1. SrNi₂Si₂ (I4/mmm, No. 139), -3.6% biaxial strain in the (001) plane: HSE12s V/N 16.5 Å^3/atom
2. Zn₅Pb (R32, No. 155): SevenNet-0 (machine-learned potential) V/N 20.1 Å^3/atom
3. BaSrTa₂N₂Se₄ (I4mm, No. 107): r2SCAN V/N 22.5 Å^3/atom
4. ordered SrS₀.₈Te₀.₂ (I4/m, No. 87): BEEF-vdW V/N 30.4 Å^3/atom
5. Rb₂In₂SiGe₃O₁₂ (P1, No. 1): SevenNet-0 (machine-learned potential) V/N 14.2 Å^3/atom
6. InGaTe (P3m1), -1% uniaxial strain along [0001]: HISS+SOC V/N 28.1 Å^3/atom
7. KLiZnTe2 (I-4m2): r2SCAN V/N 28.7 Å^3/atom
8. Ba₆Bi₃IBr₂ (C2/m, No. 12): SevenNet-l3i5 (machine-learned potential) V/N 44.2 Å^3/atom
9. α-SnSe (Pnma), -0.8% uniaxial strain along [100]: r2SCAN+rVV10 V/N 27.2 Å^3/atom; vs measured: unstrained SnSe (Fm-3m): volume = 27.27 Å³/atom (diffraction)
10. Ge4SeTe3 (Cmmm): PBEsol V/N 24.7 Å^3/atom
11. A15 V₃Au (Pm3̄n, No. 223), -1.6% biaxial strain in the (110) plane: r2SCAN V/N 14.0 Å^3/atom; vs measured: unstrained V3Au (Pm-3m): volume = 15.57 Å³/atom (diffraction)
12. Ca₂HfZrAs₄ (P2/m, No. 10): vdW-DF2 V/N 24.5 Å^3/atom
13. AgCu₂Al₄ (I4/mmm, No. 139): MACE-MPA-0 (machine-learned potential) V/N 16.2 Å^3/atom
14. WReS₄ (P6̄m2, No. 187): rVV10 V/N 18.6 Å^3/atom
15. Si₄C₃Ge (P4̄3m, No. 215), +1.5% biaxial strain in the (001) plane: PBEsol+D3(BJ) V/N 12.7 Å^3/atom
16. tetragonal copper cadmium germanium selenide, +1.6% uniaxial strain along [100]: BEEF-vdW V/N 24.7 Å^3/atom
17. SrInN (P4/nmm, No. 129): PBEsol V/N 20.3 Å^3/atom
18. WRuAl2 (Cmcm): r2SCAN V/N 14.4 Å^3/atom
19. In2GaBBi2Sb2 (Pmm2): PET-OMAD-S (machine-learned potential) V/N 29.8 Å^3/atom
20. Zn₂SnSiAs₄ (I4̄2m, No. 121): PBEsol V/N 23.0 Å^3/atom
21. Mg₄HfSnO₈ (F4̄3m, No. 216): PBEsol V/N 11.3 Å^3/atom
22. Na (elemental sodium) (Im3̄m, No. 229): HISS V/N 38.7 Å^3/atom; vs measured: volume = 37.71 Å³/atom (5 K, diffraction)
23. RbMgAgTe₂ (I4̄m2, No. 119), +1% uniaxial strain along [001]: PBEsol V/N 30.9 Å^3/atom
24. ordered In₀.₅Ga₀.₅Se (C2/c, No. 15): HSE06 V/N 27.8 Å^3/atom